Calculated properties

ZrPtZn [Cmcm] / GGA-PBEsol / aggregate compressional wave velocity V$_P$: 4.563 km s⁻¹ / transverse wave speed c$_T$ in a polycrystalline solid: 2.170 km s⁻¹ / θ$_D$ from the mean sound velocity: 282.5 K
KNa$_2$BiBr$_6$ [R3], under biaxial strain of +0.8% in the (0001) plane / r²SCAN / calculated electronic band gap: 3.99 eV
Al$_3$GaO$_4$ [P1], ε_[001] = +2.4%, uniaxial / HSE / calculated lowest direct bandgap: 3.617 eV
Al8P5Sb3 [Pm] / DFT-LDA (remark: doubtful: it includes the strain energy of another functional's geometry) / heat of formation: -0.41 eV atom⁻¹
NbMoSe2Te2 [P3m1] / BEEF-vdW (remark: doubtful) / heat of formation: -0.50 eV atom⁻¹
NbV3CN3 [P3m1] / HSE / volume per atom: 9.1 Å3/atom
PrMn2SiGe [Cmcm] / GGA-PBEsol (remark: doubtful: the reference from which the result counts may be unsound) / mixing enthalpy with respect to I4/mmm PrMn$_2$Si$_2$ and I4/mmm PrMn$_2$Ge$_2$: -8.064 meV per atom
Sc$_2$GaCu$_3$O$_6$ [C2/m] / WC (remark: doubtful: it includes the strain energy of another functional's geometry) / heat of formation: -2.04 eV atom⁻¹
Cd$_3$Pb$_2$STe$_4$ [R3m] / r²SCAN+rVV10 / heat of formation: -0.39 eV atom⁻¹
Mn$_2$CSb [P6$_3$/mmc], in the Nb$_2$CSb lattice / DFT-LDA / net magnetization: 1.16 μ_B/atom
Pd$_3$Cu$_2$Ge [Cmmm] / MACE-MPA-0 (machine-learned potential) / incompressibility: 148 GPa
Sb$_2$GeO$_5$ [Cmc2$_1$] / MACE-MPA-0 (machine-learned potential) (remark: without LO-TO splitting) / highest phonon wavenumber at q = 0 (without LO–TO splitting): 796 cm-1
bismuth niobate [P2/c] / GGA-PBEsol / volume per atom: 13.1 Å3/atom; vs expt.: BiNbO4 (P-1): volume 13.55 Å³/atom (diffraction)
ZnCd$_2$Al$_3$Bi$_3$Se$_3$ [Cm], in the ZnCd$_2$Al$_3$Bi$_3$Te$_3$ lattice / GGA-PBEsol / calculated electronic band gap: 0.00 eV
Y2Se3 [C2/m] / DFT-LDA / wavenumber of the lowest-lying optical phonon at the Brillouin zone centre (negative if imaginary): 76.71 cm-1
Ba2ZnPb [Fm-3m] / PBEsol+D3(BJ) / volume per atom: 33.3 Å3/atom
TiHf$_3$Mo$_2$C$_3$ [P3m1] / GGA-PBEsol / volume per atom: 14.1 Å3/atom
RbCsTe [P4/nmm] / TASK / hole effective mass (harmonic mean over directions): 2.195 m_0
InAlS$_2$ [Cm] / r²SCAN+rVV10 / transverse wave speed c$_T$ in a polycrystalline solid: 2.263 km s⁻¹ / θ$_D$ from the mean sound velocity: 259.2 K
Rb2ZrF4Cl2 [C2/m] / GGA-PBEsol (remark: doubtful: two programs disagree under PBEsol) / hole effective mass (harmonic mean over directions): 5.985 m_0
MgZn$_3$Se$_4$ [P$\bar{4}$3m] / r²SCAN / heat of formation: -0.99 eV atom⁻¹
Ta4ZnC2S [P-6m2] / GGA-PBEsol / volume per atom: 13.6 Å3/atom
hafnium monoboride [Cmcm] / GGA-PBEsol / heat of formation: -0.78 eV atom⁻¹; vs expt.: HfB (phase not stated): formation enthalpy -47 kcal/mol, or -1.02 eV/atom (298 K)
Ag$_2$ScSn [P4/mmm] / SOGGA / θ$_D$ from the mean sound velocity: 269.8 K